| Formula | Space group | Case | experiment | Theory | Remark | Result |
|---|---|---|---|---|---|---|
| α-gallium oxide | - | - | smallest direct gap = 5.3 eV (α (corundum)) | SCAN | - | theoretical smallest direct gap 3.588 eV |
| NiIn2O4 | I4/mmm | - | - | WC | - | net moment 0.09 μB per atom |
| Nb2ZrGeO8 | No. 25 | - | - | PET-OMat-S (machine-learned potential) | - | volume 11.2 Å³ per atom |
| HfZr | No. 166 | at 3 GPa | - | PBEsol | - | density of states within about 0.2 eV of the Fermi level 1.408 states/eV per atom; mean Fermi velocity 4.885 10⁵ m/s; enthalpy relative to the P-6m2 structure 53.74 meV/atom |
| HfZrS4 | - | 2D form | - | LDA | - | ionization potential 6.73 eV |
| In4SeS3 | Pm | - | - | PBEsol | - | lowest optical phonon at the zone centre (negative if imaginary) 37.45 cm⁻¹ |
| Sn2GePb | No. 6 | - | - | PET-OMAD-S (machine-learned potential) | - | lowest optical phonon at the zone centre (negative if imaginary) 12.00 cm⁻¹ |
| TiNbS4 | No. 156 | - | - | PBE+D3(BJ) | - | volume 18.5 Å³ per atom |
| Bi2FeNiO6 | No. 146 | +2.25% uniaxial strain along [0001] | - | PBEsol | - | volume 11.5 Å³ per atom |
| rock-salt sodium bromide | - | - | band gap = 7.1 eV | HSE06 | - | theoretical band gap 5.20 eV |
| Ga2AlN3 | No. 156 | P3m1 order with 33% unlike pairs | - | PBEsol | - | density 5.202 g/cm³; mean distance to the nearest neighbour 1.920 Å; lattice constant a 3.160 Å; lattice constant c 15.39 Å |
| B2Nb2SO7 | Cm | -2% biaxial strain in the (010) plane | - | PET-OMat-S (machine-learned potential) | - | volume 10.2 Å³ per atom |
| trigonal Te | P3121 | +1.5% shear strain between [1-100] and [11-20] | - | PET-MAD-S 1.6+D3(BJ) (machine-learned potential) | - | energy relative to the unstrained cell 0.285 meV/atom; shear stress 0.145 GPa |
| MoReSn2S8 | No. 25 | +1% uniaxial strain along [001], other dimensions held | - | PBE | - | density of states within about 0.4 eV of the Fermi level 0.339 states/eV per atom |
| MgSnO3 | R32 | - | MgSnO3 (phase not stated): optical gap = 3.38 eV (film, direct allowed, spray-deposited from 1:1 Mg:Sn solution, annealed at 500 C, Tauc plot) | HSE06@PBE | - | theoretical band gap 3.95 eV |
| HfMoCN | No. 6 | +1.5% biaxial strain in the (001) plane | - | PBEsol | - | density of states within about 0.4 eV of the Fermi level 0.352 states/eV per atom; energy relative to the unstrained cell 7.804 meV/atom; mean in-plane stress, positive in tension 7.104 GPa |
| Cd3BiPAs2 | No. 187 | - | - | revTPSS | doubtful: it includes the strain energy of another functional's geometry | energy of formation 0.18 eV per atom |
| PbSnSTe | No. 59 | +2.4% uniaxial strain along [001] | - | r2SCAN | without LO-TO splitting | top optical phonon 175 cm⁻¹ |
| ScInN2 | No. 12 | - | - | r2SCAN | - | hole mass (harmonic mean over directions) 0.554 m_e |
| diamond cubic silicon | No. 227 | at 1.5 GPa | Si (diamond cubic, Fd-3m) at ambient pressure: band gap = 1.1 eV | GFN1-xTB (tight binding) | - | theoretical band gap 0.56 eV |
| AlBNAs | No. 187 | at 4.5 GPa | - | PBE+D3(BJ) | - | lattice constant a 3.233 Å; lattice constant c 5.949 Å; density 3.908 g/cm³; mean distance to the nearest neighbour 1.866 Å; shortest distance from As to its first shell of neighbours 1.866 Å; longest distance from As to its first shell of neighbours 1.866 Å |
| CdTiN2 | R-3m | - | - | PET-OMat-S (machine-learned potential) | - | elastic constant C44 25.26 GPa |
| In5Al2PAs6 | No. 44 | - | - | PBE | - | energy of formation -0.31 eV per atom |
| GaBNAs | No. 156 | at 0.5 GPa | - | r2SCAN | - | density of states within about 0.2 eV of the Fermi level 0.185 states/eV per atom |